Calculated properties

r²SCAN+rVV10 run on AgCuSF6 in P1, no. 1 finished: largest site-resolved magnetic moment = 0.74 Bohr magnetons, net magnetization = 0.00 T, energy by which FM order is favored over the best competing order = -38 meV per magnetic atom
r²SCAN run on MnScN2 in P4/nmm, no. 129 finished: largest site-resolved magnetic moment = 3.40 Bohr magnetons, net magnetization = 0.00 T, magnitude of the spin polarization at the Fermi level = 0.00 %, energy by which FM order is favored over the best competing order = -114 meV per magnetic atom
r²SCAN run on Na2MgMn2P2F2 in Cmce, no. 64 finished: largest site-resolved magnetic moment = 3.69 Bohr magnetons, net magnetization = 0.00 T, energy by which FM order is favored over the best competing order = -582 meV per magnetic atom
r²SCAN run on ErMn3B in P4mm (remark: 4f moments left out) finished: largest site-resolved magnetic moment = 2.93 Bohr magnetons, net magnetization = 1.37 T, magnitude of the spin polarization at the Fermi level = 58 %
HSE06+D3 run on Bi2NiHfO6 in Pc, no. 7 finished: largest site-resolved magnetic moment = 1.69 Bohr magnetons, net magnetization = 0.00 T, energy by which FM order is favored over the best competing order = -38 meV per magnetic atom
r²SCAN run on FeScO3 in Pnma, no. 62 finished: largest site-resolved magnetic moment = 3.77 Bohr magnetons, net magnetization = 0.00 T, energy by which FM order is favored over the best competing order = -269 meV per magnetic atom; vs experiment: FeScO3 (R3c): ordered moment 3.71 μB (for Fe, roughly, at 5 K)
r²SCAN run on ThMnAsN in P4/nmm, no. 129 finished: largest site-resolved magnetic moment = 3.89 Bohr magnetons, net magnetization = 0.00 T, energy by which FM order is favored over the best competing order = -472.5 meV per magnetic atom
r²SCAN run on V2NiH6 in C2/m, no. 12 finished: largest site-resolved magnetic moment = 1.26 Bohr magnetons, net magnetization = 0.00 T, magnitude of the spin polarization at the Fermi level = 0.00 %, energy by which FM order is favored over the best competing order = -145 meV per magnetic atom
r²SCAN run on La2Cr2B3 in Cmm2 finished: largest site-resolved magnetic moment = 2.17 Bohr magnetons, net magnetization = 0.02 T, magnitude of the spin polarization at the Fermi level = 1 %, energy by which FM order is favored over the best competing order = -197 meV per magnetic atom
r²SCAN+U+rVV10 run on BiMnF6 in C2/m, no. 12 (remark: the magnetic order is undecided) finished: largest site-resolved magnetic moment = 3.23 Bohr magnetons, net magnetization = 0.47 T, energy by which FM order is favored over the best competing order = 0.0 meV per magnetic atom
r²SCAN run on NiMoN2 in Amm2, no. 38 (remark: the magnetic order is undecided) finished: largest site-resolved magnetic moment = 0.05 Bohr magnetons, net magnetization = 0.02 T, magnitude of the spin polarization at the Fermi level = 12 %, energy by which FM order is favored over the best competing order = 0.0 meV per magnetic atom
r²SCAN+U+rVV10 run on PbTiO2 in P2/m, no. 10 finished: largest site-resolved magnetic moment = 0.09 Bohr magnetons, net magnetization = 0.00 T, magnitude of the spin polarization at the Fermi level = 19 %, energy by which FM order is favored over the best competing order = 6 meV per magnetic atom
r²SCANh run on Li5MgMnN4 in Pmmn, no. 59 (remark: the magnetic order is undecided) finished: largest site-resolved magnetic moment = 1.67 Bohr magnetons, net magnetization = 0.00 T, energy by which FM order is favored over the best competing order = -0.2 meV per magnetic atom
r²SCAN+rVV10 run on TiRuTeO7 in P2_1, no. 4 finished: largest site-resolved magnetic moment = 0.92 Bohr magnetons, net magnetization = 0.00 T
r²SCAN run on TiNbCrMnNi in P1, no. 1 finished: largest site-resolved magnetic moment = 3.22 Bohr magnetons, net magnetization = 0.23 T, magnitude of the spin polarization at the Fermi level = 1 %, energy by which FM order is favored over the best competing order = -112 meV per magnetic atom
r²SCAN+U+rVV10 run on Mo2O2BrCl5 in P21 finished: largest site-resolved magnetic moment = 0.43 Bohr magnetons, net magnetization = 0.00 T, energy by which FM order is favored over the best competing order = -1 meV per magnetic atom